Calculated properties

Q: What does r2SCAN meta-GGA give for CsCuBr3 (C2221) (-1.5% biaxial strain in the (010) plane)?
A: The volume is 30.7 Å³/atom.
In the lab, unstrained CsCuBr3 (C2221) shows a volume of 30.98 Å³/atom (diffraction).